DFT results

According to MACE-MPA-0 (machine-learned potential), tetragonal Au2Cu2InSb in I4mm has a Voigt–Reuss–Hill shear modulus of 19.86 GPa, a VRH Young's modulus of 55.11 GPa, an elastic stiffness constant C11 of 102.3 GPa, an elastic stiffness constant C12 of 60.09 GPa, an elastic stiffness constant C13 of 73.52 GPa and an elastic stiffness constant C33 of 123.4 GPa.
At the PBE+D3 level, Ge2CO2 in I-4m2 (-0.5% biaxial strain in the (001) plane) shows a strain energy per atom of 0.522 meV atom⁻¹ and an average in-plane normal stress (+ tensile, − compressive) of -1.384 GPa.
According to MEAM (force field), trigonal Pt2Al3 in P-3m1 (ε_biax = -0.8% in the (0001) plane) (remark: without LO-TO splitting) has a top zone-centre optical mode of 449 1/cm.
At the DFT (PBEsol) level, trigonal Fe2Ni in P-3m1 (under biaxial strain of +1.5% in the (10-10) plane, other dimensions fixed) shows a density of states N(E) averaged over approximately E_F ± 0.2 eV of 1.264 states/eV per atom, a Fermi-surface average of v_F of 2.590 10⁵ m/s, a spin polarization near the Fermi level of -63.07 %, a highest spin magnetic moment among all atomic sites of 2.497 μB and an average in-plane normal stress (+ tensile, − compressive) of 6.193 GPa.
At the PBE+D3(BJ) level, hexagonal WMoP2Br2 in P-6m2 shows a ρ_calc of 7.881 g/cc, an avg. NN distance r_NN of 2.540 Å, an a-axis lattice constant of 3.158 Å, a lattice parameter c of 12.24 Å and a ⟨d_NN⟩ (Br site, 3-fold coordination) of 2.646 Å.
At the r2SCAN meta-GGA level, rhombohedral KO3I in R3m shows a calculated band gap E_g of 2.9 eV. Experiment gives KO3I (P1) an optical gap of 4.02 eV (single crystal, 298 K, optical absorption edge).
According to DFT (PBE), monoclinic SnWO5 in Pm (ε_[100] = -2.4%, uniaxial) has a calculated minimum direct band gap of 0.612 eV.
At the MACE-MPA-0 (machine-learned potential) level, brezinaite (Cr3S4) (remark: not the ground state) shows a formation enthalpy of -0.7 eV atom⁻¹. Experiment gives it a formation enthalpy of -599.2 kJ/mol (brezinaite, 298.15 K).
According to PBEsol0, rock salt lead selenide in Fm-3m has a calculated band gap E_g of 1.4 eV. Measurements on PbSe (Fm-3m) find a band gap of 0.26 eV (295 K, optical absorption edge).
At the DFT (PBEsol) level, rhombohedral BiRuSc2O6 in R3 (5 GPa) shows a density of states N(E) averaged over approximately E_F ± 0.2 eV of 0.438 states/eV per atom, a spin polarization near the Fermi level of -92.88 % and a highest spin magnetic moment among all atomic sites of 0.751 μB.
According to HSE06 hybrid DFT, orthorhombic LiFeNb2O6 in Pmm2 (8 GPa) has a highest spin magnetic moment among all atomic sites of 3.519 μB.
According to DFT (PBEsol), ScInSi2O7 in C2 (at 6 GPa) has a maximum first-shell Sc–neighbour separation r_max of 2.131 Å and a volume strain ε_V of -3.467 %.
At the vdW-DF-C09 level, tetragonal WO3 in P4/ncc shows a mean atomic volume of 13 Å3/atom. When WO3 (P4/ncc) is measured, the volume is 13.74 Å³/atom (diffraction).
According to HSE06@PBE, rutile germanium dioxide (under biaxial strain of +2% in the (100) plane, other dimensions fixed) has a calculated band gap E_g of 2.4 eV. In the lab, unstrained GeO2 (rutile, P42/mnm) shows a band gap of 4.68 eV.
According to DFT (PBE), Ge3N2 in R3m has a ρ_calc of 5.789 g/cc, an avg. NN distance r_NN of 2.137 Å, an a-axis lattice constant of 3.026 Å, a lattice parameter c of 26.69 Å and a mean first-shell distance at the Ge site of 2.419 Å.
According to PET-OMAD-S (machine-learned potential), rock salt cadmium sulfide has a mean atomic volume of 20 Å3/atom. In experiments on CdS (F-43m), the volume is 24.81 Å³/atom (diffraction).
According to PET-OMAD-S (machine-learned potential), a freestanding sheet of PbBi2Se4 (uniaxially strained in-plane by +1%, normal to a shortest lattice vector) has a strain energy per atom of 0.403 meV atom⁻¹ and a 2D uniaxial stress σ (positive in tension) of 0.598 N/m.
At the MACE-MPA-0 (machine-learned potential) level, B20 iron monosilicide (8 GPa) (remark: without LO-TO splitting) shows a top zone-centre optical mode of 425 1/cm. Experiment gives FeSi (cubic B20, P213) at ambient pressure a highest zone-centre phonon of 454 cm⁻¹ (single crystal, 4 K, far-infrared reflectivity).
At the SevenNet-l3i5 (machine-learned potential) level, trigonal RuCo5 in P-3m1 (ε_biax = -1.2% in the (0001) plane) shows a mean atomic volume of 11 Å3/atom.
At the PET-OMat-S+D3(BJ) (machine-learned potential) level, hexagonal Al4SbPS3 in P-6m2 (4 GPa) shows a mean atomic volume of 19 Å3/atom.
At the MACE-MPA-0 (machine-learned potential) level, GaAl4As4P in R3m shows an elastic stiffness constant C44 of 32.11 GPa.
At the DFT (PBEsol) level, rhombohedral AlBN2 in R3m (ε_biax = -1% in the (0001) plane) shows an out-of-plane strain ε_⊥ for the (0001) orientation of 0.298 %.
At the DFT (PBEsol) level, Pt2Si in Fm-3m shows a lowest zone-center optical phonon frequency (negative if imaginary) of 163.0 1/cm.
According to PBE+U, Na2YV5O15 in Cmmm has a mean atomic volume of 12 Å3/atom.
According to DFT (PBE), half-Heusler CePtBi has a Fermi-surface average of v_F of 0.458 10⁵ m/s and a highest spin magnetic moment among all atomic sites of 0.770 μB.
At the rSCAN level, cubic nickel antimonide in Fm-3m shows a formation enthalpy of 0.0 eV atom⁻¹. Experimentally, NiSb (P63/mmc) has a formation enthalpy of -70.61 kJ/mol (powder, 298 K, high-temperature direct synthesis calorimetry).
According to DFT (PBEsol), BaSnN2C2S2Cl2 in Pm (+0.8% biaxial strain in the (001) plane) has a conduction-band effective mass of 0.86 m_e.
At the DFT (PBEsol) level, MnFePtCo5 in Pmmm (+2% uniaxial strain along [010]) shows a density of states N(E) averaged over approximately E_F ± 0.2 eV of 1.263 states/eV per atom, a spin polarization near the Fermi level of -36.56 % and a highest spin magnetic moment among all atomic sites of 2.953 μB.
According to GW (G0W0@PBE), zinc blende ZnO has a calculated band gap E_g of 2.0 eV. Experiment gives it a band gap of 3.27 eV (zinc blende).
At the DFT (PBEsol) level, Pb2BiTaO6 in Pmm2 shows a conduction-band effective mass of 0.52 m_e.
According to PET-OMAD-S (machine-learned potential), monoclinic Pb6SSe3Te2 in Pm has a lowest zone-center optical phonon frequency (negative if imaginary) of 25.15 1/cm.
At the PET-OMat-S (machine-learned potential) level, orthorhombic CdCoO2 in Pmc21 shows a lowest zone-center optical phonon frequency (negative if imaginary) of 53.25 1/cm.